Computed values

## trigonal Cd2BeSSe2 in P3m1
DFT-HSE06 results
theoretical min. direct gap: 2.009 eV
orientationally averaged effective hole mass (harmonic average): 0.380 m_e

## rhombohedral BSe in R-3m, -2% biaxial strain in the (0001) plane
r2SCAN+rVV10 results
average volume per atom: 15.7 A^3/atom

## cubic Ca3CdF8 in Pm-3m
HISS+SOC results
energy relative to the composition-weighted average of CaF2 and CdF2 in their Fm-3m forms: 1.485 meV per atom

## NbWC in P3m1
RPA@r2SCAN results
E_f: -0.34 eV atom⁻¹

## rhombohedral Ni2Ru3 in R-3m, on the lattice of Ni2Cu3
DFT-r2SCAN results
near-Fermi-level density of states (DOS, window half-width ≈ 0.2 eV): 1.184 states/eV per atom

## In4GaSb5 in R3m
DFT-HSE06 results
remark: doubtful: it includes the strain energy of another functional's geometry
E_f: -0.22 eV atom⁻¹

## tetragonal Nb2PtAu in I4/mmm
DFT-PBEsol results
theoretical E_gap: 0.00 eV

## L12 FeCu3
DFT-r2SCAN results
remark: not the ground state
magnetization M: 0.76 μ_B/atom

## hexagonal LaZn3 in P63/mmc
DFT-r2SCAN results
average volume per atom: 21.2 A^3/atom

## monoclinic Ta6O in C2/m, at 5 GPa
DFT-r2SCAN results
a: 4.845 Å
unit-cell parameter b: 9.568 Å
lattice parameter c: 4.838 Å
density: 16.40 g/cm^3
⟨d_NN⟩: 2.159 Å
minimum first-shell coordination distance d_min of O: 2.046 Å

## tetragonal Ru2AlP in P4/mmm
DFT-PBEsol results
Debye temperature Θ_D from the average sound velocity: 526.3 K

## trigonal Ti6N in P-31m, +1.5% biaxial strain in the (0001) plane
DFT-r2SCAN results
lowest ω_opt(Γ) (< 0 if imaginary): 173.1 cm⁻¹

## monoclinic Pb2Ge3 in C2/m
PET-OMAD-S (machine-learned potential) results
average volume per atom: 29.5 A^3/atom

## monoclinic Na2In2OSe3 in C2, on the lattice of Na2Ga2OSe3
DFT-HSE06 results
theoretical E_gap: 2.34 eV

## tetragonal TiAu2 in I4/mmm, +2.4% biaxial strain in the (100) plane
PBEsol+SOC results
near-Fermi-level density of states (DOS, window half-width ≈ 0.2 eV): 0.616 states/eV per atom
largest local magnetic moment (spin contribution): 0.297 μ_B
maximum absolute local orbital moment: 0.050 μ_B

## 3C-SiC in F-43m, +1.5% biaxial strain in the (110) plane
PET-MAD-S 1.6 (machine-learned potential) results
average volume per atom: 10.6 A^3/atom
experimental value: unstrained SiC (F-43m): volume = 10.35 Å³/atom (diffraction)